Calculated properties

Se4 Ta3 Te2 (space group Cm, no. 8) was studied in r²SCAN (remark: doubtful: it includes the strain energy of another functional's geometry), where its mixing enthalpy with respect to C2/m TaTe2 and C2/m TaSe2 equals 6.067 meV per atom.
The (110) surface of Cd3HgSe4 (space group Pmc21) (11.3 Å film) was studied in PET-OMAD-S (machine-learned potential), where its surface formation energy equals 0.26 J m⁻².
A neutral H interstitial (H_{i}) in As6 Bi1 K3 Se12 (space group P-3, no. 147) (44-atom cell, from the pure elements) was studied in PBEsol, where its ΔE_f equals 1.11 eV.
Ba1 Bi1 Ni1 O6 Sr1 (space group I-4m2, no. 119) was studied in vdW-DF2 (remark: doubtful: it includes the strain energy of another functional's geometry), where its mixing enthalpy with respect to Fm-3m Ba2NiBiO6 and Fm-3m Sr2NiBiO6 equals 6.440 meV per atom.
Within r²SCAN, a neutral vacant Y site (Va_{Y}) (next to 12 Cu, 1 Mg and 3 Y) in Cu8 Mg1 Y3 (space group Cm, no. 8) (36-atom cell) is found to have an average nearest-neighbor outward relaxation at the defect site of -0.062 angstrom and a displacement d_max of the most displaced host atom of 0.722 angstrom.
Within HSE12, Mn5 Ta4 W1 (space group P4/mmm, no. 123) is found to have a DOS within ~0.2 eV of E_F of 0.199 states/eV per atom.
Br2 Cl4 Cs2 Ir1(100) (space group I4/mmm, no. 139) (11.1 Å film) was studied in PBEsol, where its E_vac − E_F equals 5.97 eV.
Within r2SCAN+rVV10, a neutral Co-on-Ga antisite (Co_{Ga}) in Co2 Ga1 Y2 (space group P4/mbm, no. 127) (30-atom cell, from the pure elements) is found to have a ΔE_f of 1.78 eV.
Within r²SCAN, Al3 Cr1 Ge2 La3(10-10) (space group P-62m, no. 189) (12.4 Å film) is found to have a DOS within ~0.2 eV of E_F of 0.317 states/eV per atom, a spin polarization near the Fermi level of 1.45 % and a max. atomic spin moment m_s of 3.585 Bohr magnetons.
Nb2CuAl3 (space group P63/mmc) was studied in PBEsol, where its DOS within ~0.4 eV of E_F equals 0.370 states/eV per atom.
Within mBEEF, Si1 W1(110) (space group P4/nmm, no. 129) (11.2 Å film) is found to have a DOS within ~0.2 eV of E_F of 0.422 states/eV per atom.
A neutral Au vacancy in MgAu2O4 (space group C2/c) (28-atom cell) was studied in DD-RSH-CAM, where its computed maximum bandgap in the neighbourhood of the Fermi energy equals 1.210 eV, its computed energy separation between the highest filled and lowest empty states equals 1.210 eV, its net spin magnetisation per cell equals 3 Bohr magnetons and its max. atomic spin moment m_s equals 0.869 Bohr magnetons.
Within HISS, Sr4CaS5 (space group I4/mmm) is found to have a computed band-gap energy of 3.89 eV.
B2 ruthenium aluminide (space group Pm-3m, no. 221) was studied in HSEsol, where its computed band-gap energy equals 0.00 eV. Measurements on RuAl (Pm-3m) find a band gap of 0 eV (metallic, no gap).
Within BEEF-vdW, a neutral vacant Pb site (Va_{Pb}) in O6 Pb1 Sr2 Ti1 (space group P21/c, no. 14) (40-atom cell, from the pure elements) (remark: doubtful: it includes the strain energy of another functional's geometry) is found to have a ΔE_f of 6.49 eV.
Within r2SCAN+D4, a neutral vacant S site (Va_{S}) (site 3 of 4) in Cd4 S4 Se1 Zn1 (space group Cm, no. 8) (30-atom cell) is found to have a computed maximum bandgap in the neighbourhood of the Fermi energy of 1.641 eV and a computed energy separation between the highest filled and lowest empty states of 1.641 eV.
Within HSEsol, La2 Sc3(11-20) (space group R-3m, no. 166) (5.1 Å film) is found to have a computed band-gap energy of 0.00 eV.
Ga1 In1 S1 Se1(100) (space group Pmn21, no. 31) (9.7 Å film) was studied in PET-MAD-S 1.6+D3(BJ) (machine-learned potential), where its surface formation energy equals 0.73 J m⁻².
Within HISS, Au2 Ca2 La1(100) (space group P4/mbm, no. 127) (11.8 Å film) is found to have a computed band-gap energy of 0.00 eV.
As1 Hf2 P1 (space group P63/mmc, no. 194) was studied in HISS, where its DOS within ~0.4 eV of E_F equals 0.194 states/eV per atom.
Al1 P3 Si1(100) (space group Pnma, no. 62) (8.8 Å film) was studied in PBEsol+D3(BJ) (remark: doubtful: it includes the strain energy of another functional's geometry), where its surface formation energy equals 1.20 J m⁻².
Within HSE06, Ga1 Pd1(001) (space group P213, no. 198) (14.6 Å film) is found to have a computed band-gap energy of 0.00 eV.
Within PBEsol, Sc substituting for Sr in SrWO4 (space group C2/c) (1 in 4) (remark: doubtful: it relaxed to a cell whose proportions differ from the given one's by over 8%) is found to have a net spin magnetisation per cell of 0.655 Bohr magnetons and a max. atomic spin moment m_s of 0.124 Bohr magnetons.
Within WC, Bi2 Ca1 Sc1(11-20) (space group R-3m, no. 166) (12.7 Å film) is found to have a DOS within ~0.2 eV of E_F of 0.541 states/eV per atom.